Simulation summary

HSE06+D3 run on kawazulite (Bi2Te2Se), +1.5% strain along [1-100], no Poisson relaxation finished: theoretical band gap Eg = 0.62 eV; vs experimental value: Bi2Te2Se (R-3m): band gap = 0.3 eV (n-type)
HSE06 run on MnCr2SiSe6 in R3 finished: net magnetization = 1.10 μ_B/atom
PET-OMAD-S (machine-learned potential) run on BaCaMg4P4 in Cmmm (remark: without LO-TO splitting) finished: ω_max(Γ) = 388 cm-1
r²SCAN+D3(BJ) run on ScHI2 in R3m, +4.5% shear strain between [1-100] and [0001] finished: mh* (harmonic average over directions) = 0.935 m_0, strain-induced change in total energy = 1.242 meV atom⁻¹, shearing stress = 0.397 GPa
r²SCAN run on yttrium ruthenate pyrochlore, -3% biaxial strain parallel to (001), zero out-of-plane strain finished: average nearest-neighbor distance = 2.020 Å, shortest center-to-vertex distance in the O coordination polyhedron = 1.967 Å, longest O–X distance (X = first-shell neighbor) = 2.157 Å
r²SCAN run on Ti5WRu4 in P4/mmm finished: N(E) within ~0.2 eV of EF = 0.432 states/eV per atom, G_VRH = 106.7 GPa, E_Hill = 275.9 GPa, C11 = 402.0 GPa, C12 = 141.3 GPa, C13 = 128.2 GPa
r²SCAN run on RuCrSb2 in Pmc2_1, uudd state finished: net magnetization = 0.00 μ_B/atom
LDA run on Sc2TeS in R3m, (10-10) in-plane biaxial strain of +2% (remark: doubtful: the k-mesh, or the interpolation on it, may be too coarse) finished: N(E) within ~0.2 eV of EF = 0.253 states/eV per atom, average vF = 2.631 10⁵ m/s
optPBE-vdW run on CuC6F5 in Cmcm (remark: doubtful) finished: mh* (harmonic average over directions) = 1.373 m_0
HSE06 run on ZrTiGe2O8 in I-4, (001) in-plane biaxial strain of +2.4% finished: atomic volume = 10.1 Å3/atom
r²SCAN run on PbCdSn2TeSe3 in C2 finished: energy relative to the Pmmm ordering = -1.021 meV atom⁻¹
r²SCAN run on Sn3GeS4 in R3m (remark: doubtful: so small a gap may close between the k-points) finished: theoretical band gap Eg = 0.04 eV; vs experimental value: Ge0.25Sn0.75S (Pnma): band gap = 1.27 eV (nanostructure, diffuse reflectance)
r²SCAN run on MgZnSSe in P2/m, external pressure of 3 GPa finished: theoretical band gap Eg = 0.00 eV
HSE06 run on Cs2InH5 in P4/mmm finished: theoretical band gap Eg = 2.51 eV
HSE06 run on Mo2CrNiN in P4/mmm finished: N(E) within ~0.2 eV of EF = 0.561 states/eV per atom
r²SCAN run on LiZrRhPb in F-43m finished: me* = 2.31 m_0
mBJ run on Si2H7N3O2 in P-1 (remark: doubtful) finished: mh* (harmonic average over directions) = 5.347 m_0
HSE06 run on Au6Sn5 in C2/m finished: theoretical band gap Eg = 0.00 eV
r²SCAN run on WCo2Ni in P4/mmm finished: average vF = 2.478 10⁵ m/s, G_VRH = 145.1 GPa, E_Hill = 373.5 GPa, C11 = 433.9 GPa, C12 = 207.6 GPa, C13 = 229.4 GPa
r²SCAN run on HgPb4S5 in R-3m finished: formation energy per atom = -0.54 eV atom⁻¹
HSE06+D3(BJ) run on Zr2I4BrCl in Pm, at 1.5 GPa finished: theoretical band gap Eg = 0.63 eV
HSE06 run on Ti3Re4Si in Pmmm finished: N(E) within ~0.2 eV of EF = 0.557 states/eV per atom
r²SCAN+rVV10 run on Sc2STe2 in R-3m, (0001) in-plane biaxial strain of -1.6% finished: atomic volume = 25.5 Å3/atom
LDA run on inverse Heusler Mn2CoGe in F-43m finished: net magnetization = 0.75 μ_B/atom; vs experimental value: saturation moment per atom = 0.7475 μB (polycrystal, 5 K, SQUID)